With HSE06@PBE, we obtain for Pb2ZnF6 [No. 139] (at 2.5 gigapascals) a calculated minimum direct band gap of 6.239 eV.
With PBEsol, we obtain for Cd2HgS3 [I-4m2] (+1% biaxial strain in the (001) plane) a wavenumber of the lowest-lying optical phonon at the Brillouin zone centre (negative if imaginary) of 34.04 cm-1.
Calculations on NaSn3 [Pm-3m] (on the lattice of NaPb3) with PBEsol yield a mean distance to the closest neighbouring atom of 3.430 angstrom and an average distance from the Sn site to its 12 nearest neighbors of 3.430 angstrom.
Calculations on ordered PbS0.375Se0.625 [No. 6] (+1.6% equibiaxial strain in (001)) with rev-vdW-DF2 yield a hole effective mass (harmonic mean over directions) of 0.157 m0, an energy relative to the unstrained structure of 5.105 meV per atom and a mean in-plane stress σ_∥ (positive = tensile) of 1.759 GPa.
With PBE, we obtain for α-Si3N4 [No. 159] (-3% equibiaxial strain in (0001)) (remark: doubtful) an energy relative to the unstrained structure of 29.08 meV per atom.
Experiment gives Ti2N (P42/mnm) a formation enthalpy of -397.4 kJ/mol (handbook value quoted as experimental). With SevenNet-0 (machine-learned potential), we obtain for Ti2N [No. 164] a formation energy of -1.4 eV/atom.
With PBEsol, we obtain for MgZnO2 [P3m1] a volume of 12 Å³/atom.
With SevenNet-l3i5 (machine-learned potential), we obtain for NbW2Al [No. 225] a formation energy of 0.0 eV/atom.
Calculations on Ba2ZrNbO6 [P4/mmm] (started as P4/mmm) with r2SCAN yield a volume of 14 Å³/atom.
Calculations on TiTaSi2 [Pmm2] with PET-MAD-S 1.6 (machine-learned potential) (remark: without LO-TO splitting) yield a top zone-centre optical mode of 436 cm-1.
With PET-OMat-S (machine-learned potential), we obtain for NaAgClBr [No. 160] a volume of 24 Å³/atom.
With PBEsol, we obtain for CoNiF4 [No. 14] a min. Ni–1NN distance of 1.991 angstrom and a maximum first-shell bond length around nickel of 2.000 angstrom.